Compound  Symmetry  experiment  Functional  Remark  Result
InCu2LaO4  #164  -  r2SCAN+rVV10  doubtful  m_h* (harmonic average over directions) 3.621 m_e
KRb2Cu3As2  R-3m  -  r2SCAN+D3(BJ)-ATM  -  m_h* (harmonic average over directions) 1.104 m_e
AlLiRb2Cl6  #225  -  WC  doubtful  m_h* (harmonic average over directions) 1.358 m_e
Rb2CsAs  #225  -  LDA  -  m_h* (harmonic average over directions) 0.758 m_e
Cu2MnGeS4  I-4  Cu2MnGeS4 (Pmn21): ordered moment 4.3 μB (for Mn, neutron diffraction)  HISS  -  m_h* (harmonic average over directions) 0.634 m_e; largest local spin magnetic moment μ_spin 4.491 Bohr magnetons
InBr2I  #12  -  LDA  doubtful  m_h* (harmonic average over directions) 0.597 m_e
CsRbHfBr6  I-4  -  PBEsol  doubtful  m_h* (harmonic average over directions) 1.183 m_e
ordered Mg0.6Hg0.4O  #166  -  r2SCAN  doubtful  m_h* (harmonic average over directions) 1.050 m_e